Simulation summary

HSEsol predicts that K₄CrPtF₁₂ (#166) has a total magnetic moment per atom of 0.11 Bohr magnetons per atom.

r²SCAN predicts that lanthanum dititanate pyrochlore has an average volume per atom of 12.9 Å3/atom. When La2Ti2O7 (P21) is measured, the volume is 12.65 Å³/atom (diffraction).

optB88-vdW gives tin telluride (SnTe) (#63) an enthalpy of formation of -0.28 eV per atom. As measured, SnTe (Fm-3m) has a formation enthalpy of -60.67 kJ/mol (298 K, mass spectrometry of the vapour).

SCAN gives alpha-tantalum (+3.38% shear strain between [110] and [001]) an average DOS within approximately ±0.2 eV of the Fermi level of 1.307 states/eV per atom, a mean magnitude of the group velocity on the Fermi surface of 6.163 10⁵ m/s, an elastic strain energy of 3.878 meV per atom and a shear stress component of 2.015 GPa.

LDA gives gallium selenide (GaSe) (#187) an average volume per atom of 23.7 Å3/atom. In experiments on it, the volume is 24.14 Å³/atom (diffraction).

PBEsol predicts that Nb₅P₆ (#193) (+1.5% biaxial strain in the (0001) plane) has an average volume per atom of 16.7 Å3/atom.

PBEsol predicts that zinc metasilicate (ZnSiO₃) (#12) has a volumetric mass density of 5.074 g/cm^3, an average nearest-neighbor distance of 1.807 angstrom, a unit-cell parameter a of 11.34 angstrom, a cell length b of 2.801 angstrom, a cell parameter along the c axis of 5.955 angstrom and a conventional unit-cell parameter β of 101.9 °. As measured, ZnSiO3 (ilmenite, R-3) has a density of 5.253 g/cm³ (X-ray density, powder X-ray diffraction).

PBE predicts that a 2D sheet of tungsten disulfide (WS₂) (-1.5% uniaxial strain in its plane, at right angles to a shortest lattice vector) has an E_vac − EF of 5.61 eV.

PET-OMAD-S (machine-learned potential) gives ordered In₀.₂₅Al₀.₇₅As (#115) (on the lattice of GaAl3As4) (remark: without LO-TO splitting) a highest Γ-point phonon frequency of 391 cm⁻¹.

PBEsol predicts that MoC (P63/mmc) has an average volume per atom of 11.8 Å3/atom.

PBEsol gives ordered In₀.₇₅Ga₀.₂₅P (#215) an average volume per atom of 23.9 Å3/atom.

rev-vdW-DF2 gives ordered W₀.₅Mo₀.₅Se₂ (#187) (+1% biaxial strain in the (0001) plane) an elastic strain energy of 2.552 meV per atom and a mean biaxial stress (tension positive) of 2.080 GPa.